First-principles data

Within r2SCAN, Heusler Ni2HfAl [Fm-3m, no. 225] is found to have a formation energy per atom of -0.64 eV atom⁻¹. Experiment gives it a formation enthalpy of -232.8 kJ/mol (high-temperature direct synthesis calorimetry).
Within r2SCAN, Cs2SnF6 [P-3m1] is found to have a formation energy per atom of -3.02 eV atom⁻¹.
CaWO4 [I41/a] was studied in r2SCAN, where its formation energy per atom equals -2.88 eV atom⁻¹. Measurements on CaWO4 (I41/a) find a formation enthalpy of -1624.2 kJ/mol (scheelite, 298 K).
Within r2SCAN+rVV10, Ba2BiCl [R-3m, no. 166] is found to have a formation energy per atom of -1.84 eV atom⁻¹.
L11 CoPt [R-3m] was studied in r2SCAN, where its formation energy per atom equals -0.05 eV atom⁻¹. Measurements on CoPt (P4/mmm) find a formation enthalpy of -26.8 kJ/mol (ordered).
KLiTe [P4/nmm, no. 129] was studied in r2SCAN, where its formation energy per atom equals -1.27 eV atom⁻¹.
Within r2SCAN, SmPtSi [I41md, no. 109] is found to have a formation energy per atom of -1.27 eV atom⁻¹.
Within r2SCAN+rVV10, trirutile Li2TiF6 is found to have a formation energy per atom of -3.54 eV atom⁻¹.
Sr2SbI [R-3m, no. 166] was studied in r2SCAN+rVV10, where its formation energy per atom equals -1.58 eV atom⁻¹.
double perovskite Ba2YBiO6 [Fm-3m] was studied in r2SCAN, where its formation energy per atom equals -2.67 eV atom⁻¹.
OsAs2 [I4/mcm, no. 140] was studied in r2SCAN, where its formation energy per atom equals 0.28 eV atom⁻¹.
WRh3 [P63/mmc, no. 194] was studied in r2SCAN, where its formation energy per atom equals -0.28 eV atom⁻¹.
Within r2SCAN, Na2Zn(CO3)2 [R-3m, no. 166] is found to have a formation energy per atom of -1.71 eV atom⁻¹.
monoclinic NaSbS2 [C2/c, no. 15] was studied in r2SCAN+rVV10, where its formation energy per atom equals -0.81 eV atom⁻¹.
scheelite-type BaMoO4 [I41/a] was studied in r2SCAN, where its formation energy per atom equals -2.76 eV atom⁻¹. Experimentally, it has a formation enthalpy of -373.8 kcal/mol (298 K).
Within r2SCAN+rVV10, RbPbBr3 [Cmcm] is found to have a formation energy per atom of -1.45 eV atom⁻¹.